DFT results

cubic LiCaIrH₆ in F4̄3m | HSE06 | average volume per atom 9.5 Å³ per atom
tetragonal ordered In₀.₇₅Al₀.₂₅P in I4̄2m, -1.6% biaxial strain in the (100) plane | GGA-PBEsol | average volume per atom 23.6 Å³ per atom
orthorhombic Au₂CuAl in Cmmm | r²SCAN | average volume per atom 15.2 Å³ per atom
tetragonal TiSe₂ (titanium(IV) selenide) in P4₂/mnm | r²SCAN | average volume per atom 22.7 Å³ per atom; vs measured: TiSe2 (P-3m1): volume 21.60 Å³/atom (diffraction)
Sc2O2ClI in P4mm | WC | average volume per atom 18.7 Å³ per atom
trigonal MgCd₂S₂Te in P3m1, +4.5% biaxial strain in the (0001) plane | SevenNet-l3i5 (machine-learned potential) | average volume per atom 29.9 Å³ per atom
cubic HfSe in F4̄3m | SevenNet-l3i5 (machine-learned potential) | average volume per atom 27.3 Å³ per atom
rhombohedral Ge₂HfN₄ in R3m | GGA-PBEsol | average volume per atom 11.2 Å³ per atom
tetragonal Rh₃In in I4/mmm | vdW-DF-cx | average volume per atom 14.9 Å³ per atom
Sc6Lu2InS3 in C2/m | GGA-PBEsol | average volume per atom 21.2 Å³ per atom
Al4P3Sb in R3m | r2SCAN-L | average volume per atom 22.3 Å³ per atom
trigonal HfZr₄TaN₆ in P3m1 | r²SCAN | average volume per atom 11.7 Å³ per atom
In3AlP2As2 in Amm2 | GGA-PBEsol | average volume per atom 25.4 Å³ per atom
Li2CdSnS4 in I-42m, -3% biaxial strain in the (001) plane | GGA-PBEsol | average volume per atom 21.7 Å³ per atom; vs measured: unstrained Li2CdSnS4 (Pmn21): volume 22.48 Å³/atom (296 K, diffraction)
trigonal Mg₂SiO₄ (dimagnesium silicate) in P3̄m1, +2% biaxial strain in the (0001) plane | PET-OMAD-S (machine-learned potential) | average volume per atom 10.8 Å³ per atom; vs measured: unstrained Mg2SiO4 (Pnma): volume 10.36 Å³/atom (295 K, diffraction)
MgInGa4S8 in F-43m | HSE06 | average volume per atom 20.0 Å³ per atom
Ca2SF2 in I4/mmm | GGA-PBEsol | average volume per atom 16.1 Å³ per atom
tetragonal MgScTi in I4mm | GGA-PBEsol | average volume per atom 20.5 Å³ per atom
tetragonal MgCdSn₂Bi₄ in I4̄ | HISS | average volume per atom 37.2 Å³ per atom
orthorhombic TaCoIrAl in Pmmm | MACE-MPA-0 (machine-learned potential) | average volume per atom 14.2 Å³ per atom
tetragonal Ru₄NiAl₅ in P4/mmm | optB88-vdW | average volume per atom 13.3 Å³ per atom
tetragonal Cs₂ScCl₅ in P4/mmm | SCAN+rVV10 | average volume per atom 33.9 Å³ per atom
orthorhombic CrPd₂Ni₃P₃ in Amm2 | HSE06 | average volume per atom 12.1 Å³ per atom
cubic ordered Hf₀.₅Zr₀.₅Cu₂ in F4̄3m | TM | average volume per atom 14.4 Å³ per atom